{"formula": "Fe₂Co₃Ag₃", "sg": "#99", "xc": "PBEsol", "unit-cell parameter a [Å]": 3.819, "c lattice constant [Å]": 7.184}
{"formula": "ordered Sn₀.₂Ge₀.₈", "sg": "#8", "case": "neutral germanium-site vacancy (site 5 of 5), Ge-rich limit, 30-atom supercell", "xc": "PBEsol", "formation energy E_f [eV]": 2.08}
{"formula": "As₂SSe₂", "sg": "#8", "xc": "PBE+D3(BJ)", "conduction-band effective mass [m₀]": 0.16}
{"formula": "rock-salt barium oxide", "sg": "#225", "case": "(110) surface, t_film = 9.8 Å", "xc": "HSE06@PBE", "ionization potential [eV]": 3.74, "observed": "BaO (Fm-3m): ionisation energy = 5 eV (photoemission threshold)"}
{"formula": "δ′-dititanium nitride", "xc": "PBEsol", "unit-cell parameter a [Å]": 4.106, "c lattice constant [Å]": 8.770, "observed": "a = 4.198, c = 8.591 Å (delta', ThSi2 type, 298 K, composition about 38 at.% N)"}
{"formula": "BaThBr₆", "sg": "#51", "case": "neutral bromine-site vacancy (7-fold site), 32 atoms/cell", "xc": "rVV10", "net spin magnetic moment per cell [Bohr magnetons]": 1, "largest on-site spin moment [Bohr magnetons]": 0.266}
{"formula": "gallium phosphide (GaP)", "xc": "LDA", "E_f [eV atom⁻¹]": -0.43, "observed": "formation enthalpy = -24.4 kcal/mol (sphalerite, 298 K, dissociation pressure)"}
{"formula": "NbW₄", "sg": "#166", "case": "tantalum dopant on a niobium site, 25% Ta-doped", "xc": "rSCAN", "electronic density of states near the Fermi level (within about 0.4 eV) [states/eV per atom]": 0.395}
{"formula": "ordered Mg₀.₂₅Zn₀.₇₅Sn₀.₅Si₀.₅N₂", "sg": "#5", "xc": "PET-MAD-S 1.6 (machine-learned potential)", "polycrystalline shear modulus in the Voigt-Reuss-Hill approximation [GPa]": 90.05, "aggregate Young's modulus Y (VRH) [GPa]": 228.8, "highest phonon frequency at q = 0 for the cell used in the calculation [cm-1]": 815.0, "ΔE_mix vs. I4̄ Mg₂SnSiN₄ and I4̄ Zn₂SnSiN₄ [meV atom⁻¹]": -0.996, "Poisson's ratio (Voigt–Reuss–Hill average)": 0.270, "v_L (polycrystal) [km s⁻¹]": 7.229}
{"formula": "orthorhombic tin monosulfide", "sg": "#62", "case": "(110) surface, t_film = 7.6 Å", "xc": "MACE-MPA-0 (machine-learned potential)", "surface energy [J m⁻²]": 0.30}
{"formula": "CuPt-ordered In₀.₅Al₀.₅P", "sg": "#160", "case": "germanium dopant on an indium site, substituted fraction x = 1/7", "xc": "PBE", "energy of substitution [eV]": 1.00}
{"formula": "Cd₂Zn₄S₃Se₃", "sg": "#8", "xc": "PBEsol+D3(BJ)", "remark": "doubtful: it includes the strain energy of another functional's geometry", "E_f [eV atom⁻¹]": -0.64}
{"formula": "W₆Cr₇", "sg": "#166", "xc": "r2SCAN", "remark": "doubtful: it includes the strain energy of another functional's geometry", "E_f [eV atom⁻¹]": 0.23}
{"formula": "rock-salt tin selenide", "sg": "#225", "case": "(110) surface, t_film = 8.4 Å", "xc": "SCAN", "electron affinity [eV]": 3.84, "observed": "SnSe (orthorhombic (GeS-type, Pnma)): electron affinity = 4.03 eV ((100) face, photoemission plus optical absorption)"}
{"formula": "ordered Ge₀.₅Si₀.₅P", "sg": "#8", "case": "sheet, thickness of 2 layers", "xc": "LDA", "ionization potential [eV]": 5.22}
{"formula": "Au3AgIn", "sg": "P3m1", "case": "(11-20) surface, 9.2 Å film", "xc": "LDA", "remark": "doubtful", "electronic density of states near the Fermi level (within about 0.2 eV) [states/eV per atom]": 0.341}